DFT results

crystal & symmetry & case & lab value & functional & remark & result \\
\hline
Cr$_{2}$MnO$_{8}$Zr & Cm & - & - & HSE06 & - & calculated E$_{g}$ 1.3 eV \\
BRh$_{4}$Sc$_{2}$Zn$_{2}$ & I4/mmm & - & - & MACE-MPA-0 (machine-learned potential) & - & E$_{form}$ -0.7 eV/atom \\
Cu$_{4}$MnS$_{5}$ & I-4 & (001)-plane biaxial strain: +2%, cell clamped out of plane & - & HSE06 & - & calculated E$_{g}$ 0.0 eV \\
InAlP2 & P3m1 & - & In0.5Al0.5P (zincblende random alloy, F-43m): smallest direct gap = 2.6 eV (film, low-temperature optical absorption) & DSH & - & calculated smallest direct gap 2.523 eV \\
In$_{2}$O$_{6}$PbSn & R-3 & under 3 GPa pressure & - & LDA & doubtful & hole effective mass (harmonic mean over directions) 1.549 mₑ \\
chalcopyrite AgGaS$_{2}$ & I-42d & - & bulk modulus = 67 GPa (chalcopyrite) & PBEsol & - & bulk elastic modulus 72 GPa \\
Mg$_{2}$Ni$_{3}$Si Laves phase & - & - & - & RPA@r2SCAN & - & E$_{form}$ -0.4 eV/atom \\
beta-Mn2V2O7 & C2/m & -1.6% biaxial strain in the (001) plane & unstrained Mn2V2O7 (alpha, triclinic, P-1): ordered moment = 5.19 μB (single crystal, for Mn, 4 K, single-crystal neutron diffraction refinement) & GAM & - & maximum site-projected spin moment 4.502 μ_B \\
CaMoO$_{8}$Tl$_{2}$W & R3m & - & - & mBJ & - & effective mass of electrons 2.05 mₑ \\
PbS$_{3}$ & P2$_{1}$/m & under 1.5 GPa pressure & - & optB88-vdW & doubtful: the gap is so narrow that the bands may be crossed or inverted & calculated smallest direct gap 0.184 eV \\
I$_{2}$KTl & R-3m & under 2 GPa pressure & - & PBEsol & - & V/N 38 Å3/atom \\
CdO$_{4}$SnZn$_{2}$ & Imm2 & - & - & LDA & doubtful: it includes the strain energy of another functional's geometry & E$_{form}$ -1.2 eV/atom \\
Co$_{2}$NiW & P4/mmm & +2.4% strain applied along the [001] axis & - & HSE06 & - & calculated E$_{g}$ 0.0 eV \\
RbScSSe & R3m & - & - & SCAN+rVV10 & - & hole effective mass (harmonic mean over directions) 0.471 mₑ \\
Ba$_{2}$FeO$_{6}$Pt & Fm-3m & - & - & PBEsol & - & V/N 13 Å3/atom \\
AgCdS$_{4}$Sb & I-4 & constrained to the AgCdPS$_{4}$ lattice & - & r2SCAN+D3(BJ) & - & effective mass of electrons 0.30 mₑ \\
C$_{4}$H$_{4}$I$_{2}$ZnN$_{2}$ & C2/c & constrained to the C$_{4}$H$_{4}$I$_{2}$HgN$_{2}$ lattice & - & rVV10 & - & hole effective mass (harmonic mean over directions) 0.733 mₑ \\
NiPtRu$_{4}$ & Cm & Cm-type order, 38% pairs of dissimilar atoms & - & optPBE-vdW & - & DOS within ~0.4 eV of E$_{F}$ 1.216 states/eV per atom \\
Cu$_{3}$GaZr$_{2}$ & Fmmm & - & - & MACE-MPA-0 (machine-learned potential) & without LO-TO splitting & highest-frequency Γ mode without LO–TO splitting 216 cm⁻¹ \\
C$_{12}$H$_{12}$Cl$_{4}$N$_{2}$Ni & P-1 & - & - & HISS & - & calculated E$_{g}$ 3.0 eV \\
AlSe & - & sheet, +2% biaxial strain in its plane & - & rev-vdW-DF2 & - & electron affinity (EA) 4.1 eV \\
Al$_{3}$MoRu$_{4}$ & Cmmm & Cmmm-type order, 33% pairs of dissimilar atoms & - & PBEsol & doubtful: it relaxed to a cell whose proportions differ from the given one's by over 8% & calculated E$_{g}$ 0.0 eV \\
ordered BaIn$_{1.5}$Ga$_{0.5}$O$_{4}$ & P3 & - & - & HISS & - & calculated smallest direct gap 3.932 eV \\
Ba$_{2}$HfO$_{8}$Pb$_{4}$ & I4/mmm & under 9 GPa pressure & - & vdW-DF-cx & - & calculated E$_{g}$ 0.9 eV \\
Au6Si & R-3m & - & - & HSE06 & - & DOS within ~0.2 eV of E$_{F}$ 0.229 states/eV per atom \\
stillwellite-type BCaO$_{5}$P & - & - & - & HSE06 & - & calculated smallest direct gap 7.401 eV; median optical transition energy E$_{med}$ 15.12 eV \\
LuO$_{6}$RuSr$_{2}$ & P4/mmm & - & - & SevenNet-0 (machine-learned potential) & not the ground state & E$_{form}$ -2.4 eV/atom \\
GeOSe$_{2}$Sr & P2$_{1}$2$_{1}$2$_{1}$ & - & density = 4.6 g/cm³ (orthorhombic, calculated from X-ray cell) & r2SCAN & - & a-axis lattice constant 4.697 Å; b-axis lattice constant 8.379 Å; lattice constant c 12.66 Å; calculated density 4.454 g/cm^3; average nearest-neighbour interatomic distance 2.138 Å \\
beta-CCuNS & R3m & - & CCuNS (Pbca): volume = 16.53 Å³/atom (diffraction) & HSE06 & - & V/N 18 Å3/atom \\
Au$_{3}$Cu$_{7}$ & C2/m & - & - & HSE06 & - & calculated E$_{g}$ 0.0 eV \\
Al$_{2}$Nb & P6$_{4}$22 & constrained to the WAl$_{2}$ lattice & - & r2SCAN & - & DOS within ~0.2 eV of E$_{F}$ 0.708 states/eV per atom \\
Ba$_{3}$O$_{9}$Sc$_{4}$ & R-3 & biaxially strained by -2% in the (0001) plane & - & PBEsol & - & V/N 14 Å3/atom \\